First-principles data

| Compound | Space group | System | Method | Remark | Result | measured |
|---|---|---|---|---|---|---|
| C10H2F4O2S | P-1 | at 1 GPa | r²SCAN+D3(BJ) | doubtful: two programs disagree under rVV10 | b lattice parameter 7.951 Å; volume change -6.237 % | C10H2F4O2S (P-1): b = 7.638 Å (single crystal, 120 K, single-crystal X-ray diffraction, on the paper's own axes) |
| C4H9Cl2F3O3PSSb | P2_1/c, no. 14 | - | r²SCAN+D3(BJ) | doubtful: two programs disagree under rVV10 | b lattice parameter 10.94 Å | - |